First-principles data

With r²SCAN, we obtain for cubic double perovskite Ba2YBiO6 a mean atomic volume of 15.9 A^3/atom. When it is measured, the volume is 15.73 Å³/atom (diffraction). Calculations on orthorhombic Y2AlN [Cmcm, no. 63] with r²SCAN yield a theoretical density of 4.68 g/cm3, a ΔE vs. competing phases of 113 meV per atom, a cohesive energy of 5.29 eV/atom and a total DOS at the Fermi energy of 0.35 per eV per atom.